Computed values

HSE06 predicts that Co3Al2Ge (Cmmm, orthorhombic) has an enthalpy of formation of -0.36 eV/atom. bond-order (force field) gives wurtzite GaAs (P6_3mc, hexagonal) (strained +2.25% in shear between [0001] and [11-20]) (remark: without LO-TO splitting) a highest optical phonon frequency at Γ of 309 cm^-1. Experimentally, GaAs (P63mc) has a highest zone-centre phonon of 267 cm⁻¹ (nanostructure, Raman scattering at room temperature). r²SCAN predicts that Sc2TiZnC (P4/mmm, tetragonal) has a mean atomic volume of 16.7 Å^3/atom. HISS+SOC predicts that Mg2BeZnSe4 (I-42m, tetragonal) has a calculated lowest direct band-gap energy E_dir of 3.647 eV and a directionally averaged hole effective mass (harmonic mean) of 0.489 m_0. HSE06 gives MgZnSn2Sb4 (I-4, tetragonal) (under an applied pressure of 4.5 GPa) a mean atomic volume of 30.4 Å^3/atom. HSE06 gives NbV2MoB4 (Amm2, orthorhombic) a D(E) averaged from about 0.2 eV below to about 0.2 eV above E_F of 0.283 states/eV per atom. PBEsol+DMFT gives SrMo2Ge2C (P4/mmm, tetragonal) a maximum PM-phase persistent d-shell moment of 0.222 Bohr magnetons, an instantaneous d-shell moment (maximum over sites) of 1.741 Bohr magnetons and a quasi-particle mass in units of the bare band mass of 1.179. HSE06 predicts that In2O3 (Pbcn, orthorhombic) ((010) biaxial strain, ε = -3%) has a calculated band gap E_g of 2.66 eV. As measured, unstrained In2O3 (cubic bixbyite, Ia-3) has a band gap of 2.7 eV (single crystal, photoemission). HSE06 gives LiAlS2 (P3m1, trigonal) a mean atomic volume of 17.1 Å^3/atom. PBEsol gives Cd4Hg2Se2TeS3 (C2, monoclinic) an a-axis lattice constant of 6.047 Å, a unit-cell edge length b of 18.03 Å, a c-axis length of 6.047 Å, a D_calc of 6.209 g/cm³, an average distance from each atom to its closest neighbor of 2.574 Å and a conventional unit cell angle β of 90.01 deg. r²SCAN predicts that Cd3Hg2S5 (R3m, rhombohedral) (-2% [0001] uniaxial strain) (remark: without LO-TO splitting) has a highest optical phonon frequency at Γ of 295 cm^-1. PET-MAD-S 1.6 (machine-learned potential) gives FrYSe2 (R-3m) (+1.6% uniaxial strain along [11-20]) (remark: without LO-TO splitting) a highest optical phonon frequency at Γ of 186 cm^-1.